First-principles data

| Crystal | Symmetry | System | Theory | Atomic volume [Å³ per atom] | experiment |
|---|---|---|---|---|---|
| hexagonal LaFCl2 | P63/mmc | (0001) biaxial strain, ε = -1.6% | r2SCAN+D3(BJ) | 23.4 | - |
| Co2PtSiGe | Amm2 | at 2 GPa | PET-OMat-S (machine-learned potential) | 14.0 | - |
| V8Ni | I4/mmm | - | DFT-PBEsol | 12.6 | - |
| orthorhombic Mn4CoNi3 | Fmm2 | - | DFT-r2SCAN | 12.0 | - |
| orthorhombic Al4NP2Sb | Amm2 | ordered Pm structure with 62% unlike-atom pairs | DFT-PBEsol | 19.1 | - |
| monoclinic IrSi | P21/c | - | DFT-r2SCAN | 13.8 | IrSi (Pnma): volume 13.99 Å³/atom (diffraction) |
| La4BiAs2Te | Imma | - | PET-OMat-S (machine-learned potential) | 32.6 | - |
| Ti2Cl3Br3 | Amm2 | - | r2SCAN+D3(BJ) | 25.9 | - |
| C12H10Cl2HgN2O4 | P-1 | at 1 GPa | rVV10 | 10.5 | C12H10Cl2HgN2O4 (P-1) at ambient pressure: volume 11.63 Å³/atom (298 K, diffraction) |
| LiNbO3-type MgTiO3 | R3c | - | DFT-r2SCAN | 10.2 | MgTiO3 (R-3): volume 10.25 Å³/atom (diffraction) |
| orthorhombic Ta7V | Pmmm | (100) biaxial strain, ε = -1.6% | DFT-r2SCAN | 17.3 | - |
| cubic TaPt3 | Fm-3m | - | MACE-MPA-0 (machine-learned potential) | 16.3 | TaPt3 (Pmmn): volume 15.39 Å³/atom (diffraction) |